Calculated properties

Compound & Space group & Case & Functional & Result \\
\hline
iron iridium technetium oxide (Fe2IrTcO8) & P2, #3 & - & r2SCAN & ΔE = E(FM) − E(lowest order, noncollinear included) 133 meV per magnetic atom \\
silver cobalt fluoride (AgCoF5) & P4/m, #83 & - & r2SCAN+U & density 3.84 g/cm3; formation energy with respect to competing phases 75 meV atom⁻¹ \\
tapiolite-(Mn) (manganese tantalate) & - & - & derived from a Pourbaix diagram (r2SCAN+U, with tabulated energies of ions and oxides) & largest thermodynamic driving force for aqueous decomposition at pH 0 over the 1.23 to 1.8 V potential window, normalized per Mn atom 2.27 eV \\
vanadium rhenium boride (VRe6B3) & P63mc, #186 & - & r2SCAN & formation energy -0.35 eV atom⁻¹ \\
Hg2GeO4 & I41/a, #88 & - & r2SCAN+U & formation energy -1.05 eV atom⁻¹ \\
potassium palladium sulfide (K2PdS2) & Immm, #71 & - & HSE06 & calculated bandgap energy 2.25 eV \\
potassium indium sulfide (KIn3S4) & Cm, #8 & - & r2SCAN+rVV10 & formation energy -0.87 eV atom⁻¹ \\
Ta2VPt & Ama2 & - & PBE & highest magnetic moment on any atom 0.47 μ_B; volume magnetization μ0M 0.10 T; modulus of the electron spin polarization P(EF) 31 %; min(E_non-FM) − EFM 2 meV per magnetic atom \\
uranium chromium carbide (UCr4C4) & I4/m, #87 & - & r2SCAN & volume per atom 10.9 Å3/atom \\
CoSn-type TlPt & - & - & r2SCAN+rVV10 & magnetic moment 0.00 μB per atom \\
niobium rhenium antimonide (NbRe2Sb) & Fm-3m, #225 & (100) facet & r2SCAN+rVV10 & surface energy σ 0.91 J/m^2 \\
sulfate of potash (K2SO4) & P-3m1, #164 & - & PBE & calculated minimum vertical gap between the valence and conduction bands 4.98 eV \\